Task: estimate the HSE06 result for tetragonal Tl2Ag2SeS in P4mm, tetragonal (1/1 superlattice).
Answer: mass density 7.973 g/cc, mean nearest-neighbour distance 2.880 angstrom, cell parameter a 4.287 angstrom, c-axis length 8.335 angstrom, mean bond length at the Se site for 4-fold coordination 2.787 angstrom and mean bond length at the S site for 4-fold coordination 2.680 angstrom

Task: estimate the r²SCAN result for cubic Ti-Ni-Pt compound Ti6NiPt in F4132, cubic (2/2 superlattice).
Answer: mass density 7.282 g/cc, mean nearest-neighbour distance 2.563 angstrom, cell parameter a 9.956 angstrom, mean bond length at the Pt site for 12-fold coordination 2.797 angstrom and mean bond length at the Ni site for 12-fold coordination 2.768 angstrom

Task: estimate the r²SCAN result for orthorhombic K2Ga2O2TeS in Pmm2, orthorhombic (2/2 superlattice).
Answer: mass density 3.689 g/cc, mean nearest-neighbour distance 2.235 angstrom, cell parameter a 3.349 angstrom, length of lattice vector b 3.995 angstrom, c-axis length 27.55 angstrom and mean bond length at the Te site for 2-fold coordination 2.647 angstrom

Q: What does HSE06 give for 3R-copper aluminum oxide?
A: The mass density is 5.108 g/cc, the mean nearest-neighbour distance is 1.873 angstrom, the cell parameter a is 2.855 angstrom, the c-axis length is 16.93 angstrom and the mean bond length at the Al site for 6-fold coordination is 1.908 angstrom.
When CuAlO2 (R-3m) is measured, the density is 5.104 g/cm³ (rhombohedral, X-ray) and a = 2.854, c = 16.926 Å (delafossite, single crystal, hexagonal setting, single-crystal X-ray diffraction).

Q: What does PBEsol give for tetragonal Co-Ni compound CoNi in P4/nmm, tetragonal (4/4 superlattice)?
A: The mass density is 9.428 g/cc, the mean nearest-neighbour distance is 2.442 angstrom, the cell parameter a is 2.444 angstrom, the c-axis length is 13.88 angstrom, the mean bond length at the Ni site for 12-fold coordination is 2.450 angstrom and the mean bond length at the Co site for 12-fold coordination is 2.444 angstrom.

Task: estimate the r²SCAN result for triclinic LaAlTeSe in P1, triclinic (2/2 superlattice).
Answer: mass density 5.648 g/cc, mean nearest-neighbour distance 2.727 angstrom, cell parameter a 4.401 angstrom, length of lattice vector b 6.168 angstrom, c-axis length 8.592 angstrom and average nearest-neighbor distance for tellurium atoms 2.732 angstrom

Q: What does PBEsol give for CoNiPt2 in Pmmm (3 + 3 superlattice)?
A: The mass density is 16.38 g/cc, the mean nearest-neighbour distance is 2.609 angstrom, the cell parameter a is 2.666 angstrom, the length of lattice vector b is 3.619 angstrom, the c-axis length is 16.01 angstrom and the mean bond length at the Ni site for 12-fold coordination is 2.632 angstrom.

Task: estimate the HSE06 result for BaSrO4 in C2/m (1 + 1 superlattice).
Answer: mass density 5.223 g/cc, mean nearest-neighbour distance 1.861 angstrom, cell parameter a 7.760 angstrom, length of lattice vector b 3.658 angstrom, c-axis length 7.368 angstrom and ∠(a, c) of the conventional cell 118.5 degrees